DFT results

formula & space group & system & method & calculated maximum bandgap in the neighbourhood of the Fermi energy [eV] & calculated gap between the highest occupied and lowest unoccupied levels [eV] & measured \\
\hline
AlGa3N4 & Fmm2, #42 & Al(Ga)⁰ (site 1 of 3), 32-atom supercell & HSE06 hybrid DFT & 3.703 & 3.703 & AlGa3N4 (alloy, P63mc): band gap 3.95 eV (film, 106 nm, 300 K, spectroscopic ellipsometry) \\
MgTa2O6 & P42/mnm & Se substituting for O (site 2 of 2), 1 in 24 & HSE06 hybrid DFT & 3.495 & 3.495 & MgTa2O6 (P42/mnm): optical gap 4.28 eV (at an unstated temperature, from the absorption edge in transmission, on a single crystal) \\